Computed values

[HSE06] Pb2Ti3O8 (C2/m): calculated least direct gap = 3.02 eV, calculated band gap with spin-orbit coupling = 2.73 eV
[r²SCAN] MnSn2O6 (P4_2/mnm, tetragonal): lead of the best altermagnetic order over the best other = -6.4 meV per magnetic atom
[derived from DFT (r²SCAN)] Cu4Mo5O17 (P-1, triclinic): band gap of the r2SCAN run from which G0W0 starts = 0.88 eV
[r²SCAN+U] AgFe(SeO4)2 (C2/m, monoclinic): volume = 14 Å³/atom
[r²SCAN] SrPb2SnTe4 (R-3m, rhombohedral): density = 6.69 g/cm³, energy above competing phases = 21 meV/atom, cohesive energy = 3.28 eV/atom
[r²SCAN] Ca5V3O12 (Pnma, orthorhombic) (remark: the magnetic order is undecided): largest atomic moment = 0.35 μB, magnetisation = 0.04 T, size of the spin polarisation at Fermi level = 100 %, lead of parallel spins over the best other order = 0.0 meV per magnetic atom
[r²SCAN] SrPtGa (Pnma, orthorhombic), non-spin-polarized: formation energy = -0.9 eV/atom
[r²SCAN] TiV2 (I4/mmm, tetragonal): formation energy = 0.0 eV/atom
[r²SCAN] ZnBe2Te3 (Cc): shear modulus = 36 GPa, Young's modulus = 88 GPa
[derived from the RPA on the spins' coupling (on r²SCAN+U's orbitals)] CaLaFeTaO6 (Pc, monoclinic) (remark: too small to rank the orders): lead of the best antiparallel order over parallel spins by the RPA = 3 meV per magnetic atom
[derived from the RPA on formation and cohesion (on r²SCAN's orbitals)] Li2PbF6 (P-31m): formation energy per F atom by the RPA = -3.79 eV
[r²SCAN+rVV10] (101)-oriented anti-Ruddlesden-Popper Ba4Sb2O surface (I4/mmm, tetragonal): surface energy = 0.6 J/m2
[HSE06] pyrochlore Lu2Sn2O7: calculated least direct gap = 4.42 eV
[r²SCAN] Ca2Mg(CO3)3 (P31c, trigonal): formation energy = -2.4 eV/atom
[HSE06] Sc4V2O9 (P-3c1, trigonal): formation energy = -3.4 eV/atom
[HSE06] pyrochlore Gd2Sn2O7: calculated band gap = 4.5 eV; vs measured: band gap 4.9 eV (experimental value quoted from Pei et al.)
[r²SCAN] Fe2Co2Al (R-3m, rhombohedral): bulk modulus = 175 GPa
[r²SCAN] MgZnSi2P4 (I-4), (102) surface: surface energy = 0.9 J/m2
[HSE06] YPS4 (I4_1/acd, tetragonal): calculated least direct gap = 3.21 eV, density = 2.99 g/cm³, energy above competing phases = 10 meV/atom
[r²SCAN+U+rVV10] vivianite (Fe3(PO4)2·8H2O): density = 2.79 g/cm³, energy above competing phases = -2 meV/atom; vs measured: density 2.68 g/cm³ (vivianite, specific gravity)
[r²SCAN] Ti3Mo2Si3 (Amm2, orthorhombic) (remark: the magnetic order is undecided): largest atomic moment = 0.13 μB, magnetisation = 0.04 T, size of the spin polarisation at Fermi level = 3 %
[r²SCAN] BaAl(BO3)F2 (P6_3/m, hexagonal): density = 4.47 g/cm³, energy above competing phases = -21 meV/atom, cohesive energy = 6.21 eV/atom
[r²SCAN] Sr3P2 (I-42d), no spin: volume = 30 Å³/atom
[r²SCAN] K2SrF4 (I-42d, tetragonal): formation energy = -3.5 eV/atom
[HSE06] α-Be3N2: calculated least direct gap = 4.57 eV; vs measured: Be3N2 (Ia-3): band gap 3.8 eV (film, ellipsometry)
[r²SCAN+rVV10] (001)-oriented MoGa2 surface (Fddd, orthorhombic): surface energy = 1.9 J/m2
[r²SCAN] Ba2CaI6 (P2_1/c, monoclinic): net magnetic moment = 0.0 μB/atom
[r²SCAN] hexagonal LiZnSb (P63mc): density = 5.31 g/cm³, energy above competing phases = -45 meV/atom, cohesive energy = 2.32 eV/atom; vs measured: density 5.222 g/cm³ (GaGeLi type)
[r²SCAN+rVV10] (111)-oriented CaSnSe2 surface (P4/mmm, tetragonal): surface energy = 0.6 J/m2
[r²SCAN+rVV10] (312)-oriented ordered CdTe0.2Se0.8 surface (I-4, tetragonal): surface energy = 0.5 J/m2
[r²SCAN] RhAs2 (P2_1/c, monoclinic), temperature: 300, doping: 20: complexity factor with 10²⁰ electrons per cm³ at 300 K = 6.1, ratio of the best axis's peak power factor with electrons at 300 K to the worst axis's at that doping = 2.2, complexity factor with 10²⁰ holes per cm³ at 300 K = 5.5, ratio of the best axis's peak power factor with holes at 300 K to the worst axis's at that doping = 1.4
[r²SCAN] KTlSiSe3 (C2/m, monoclinic): bulk modulus = 16 GPa